Calculated properties

compound & symmetry & system & method & remark & result & observed \\
\hline
BaAuSn2Ge & I4mm & - & SevenNet-l3i5 (machine-learned potential) & - & mean atomic volume 27.3 Å³ per atom & - \\
RbSrCaO$_6$I & R3 & under an applied pressure of 10 GPa & r2SCAN+D4 & - & static k value 8.8 & - \\
CaSc$_2$AlO & P4/mmm & - & SevenNet-0 (machine-learned potential) & - & lowest zone-center optical phonon frequency (negative if imaginary) 126.5 cm⁻¹ & - \\
Zr$_3$Al & Pmmn & in the Zr$_3$Sn lattice & r2SCAN+D3(BJ) & doubtful: the average over energy may be far from the value at the Fermi level itself, and can even change the other way & density of states N(E) averaged over approximately E$_F$ ± 0.2 eV 0.852 states/eV per atom & - \\
CsMg$_4$PAs$_2$ & P4/mmm & under an applied pressure of 3 GPa & r2SCAN & - & static k value 10.8 & - \\
Na$_4$Be$_4$As$_3$P & I4mm & - & r2SCAN-L & - & mean atomic volume 16.7 Å³ per atom & - \\
RaPdO$_3$ & P6$_3$mc & - & HSE06 & - & calculated bandgap 3.17 eV & - \\
Hf$_3$CO$_2$ & I4/mmm & - & PBEsol & doubtful: two programs disagree under PBEsol & B$_0$ 185 GPa & - \\
In$_2$Ga$_2$P$_3$Sb & Amm2 & - & PET-MAD-S 1.6 (machine-learned potential) & without LO-TO splitting & highest-frequency Γ mode without LO–TO splitting 333 cm⁻¹ & - \\
Zr$_2$VN & Immm & - & PBEsol & - & mean atomic volume 15.7 Å³ per atom & - \\
BaPt$_4$In & F$\bar{4}$3m & - & PET-OMat-S (machine-learned potential) & - & mean atomic volume 20.3 Å³ per atom & - \\
LaAgSb$_2$ & P4/nmm & - & r2SCAN & without LO-TO splitting & highest-frequency Γ mode without LO–TO splitting 149 cm⁻¹ & highest zone-centre phonon = 151 cm⁻¹ (single crystal, 295 K, Raman) \\
Cs$_3$K$_3$TeS$_2$Se$_3$ & R3 & - & PET-MAD-S 1.6 (machine-learned potential) & - & mean atomic volume 40.1 Å³ per atom & - \\
wurtzite BeTe & P63mc & +1.5% biaxial strain in the (11-20) plane & DD-RSH-CAM & - & calculated direct band gap 3.619 eV & unstrained BeTe (F-43m): smallest direct gap = 4.1 eV (298 K) \\
tellurium (Te) & P3$_1$21 & shear strain of +4.5% between the [0001] and [1$\bar{1}$00] directions & PBEsol & doubtful: it relaxed to a cell whose proportions differ from the given one's by over 8% & lowest zone-center optical phonon frequency (negative if imaginary) 79.14 cm⁻¹ & - \\
Ba$_2$SrCaO$_4$ & P2/m & - & PBEsol & - & calculated direct band gap 2.257 eV & - \\
GeSi$_5$N$_8$ & F$\bar{4}$3m & uniaxial strain ε = -0.8% along [111] & GFN1-xTB (tight binding) & - & calculated direct band gap 3.745 eV & - \\
V$_2$Ru$_2$Co$_3$Pt & Fmmm & - & PBEsol & - & B$_0$ 288 GPa & - \\
MgLaScCd & F-43m & - & HSE06 & - & lowest zone-center optical phonon frequency (negative if imaginary) 98.81 cm⁻¹ & - \\
CaZn2In & P4/mmm & - & GAM & - & calculated bandgap 0.00 eV & - \\
BiSbTe$_5$ & Cm & - & r2SCAN+D3(BJ) & - & lowest zone-center optical phonon frequency (negative if imaginary) 32.49 cm⁻¹ & - \\
VZr$_3$Ti$_2$N$_6$ & P$\bar{3}$m1 & - & PBEsol & - & second-order elastic constant C$_{33}$ 468.8 GPa; second-order elastic constant C$_{44}$ 205.6 GPa; Poisson's ratio from the Hill-averaged bulk and shear moduli 0.249; longitudinal acoustic velocity (polycrystalline average) 8.677 km/s; v$_t$ (polycrystal) 5.013 km/s; Debye temperature from elastic constants 759.0 K & - \\
Na$_2$TaBiO$_6$ & R3 & (10$\bar{1}$0) in-plane biaxial strain of +0.8% & MACE-MPA-0 (machine-learned potential) & - & strain energy 1.158 meV atom⁻¹; mean biaxial stress (tension positive) 1.757 GPa & - \\
HfPd$_6$Zn & P4/mmm & - & HISS & - & density of states N(E) averaged over approximately E$_F$ ± 0.2 eV 0.355 states/eV per atom & - \\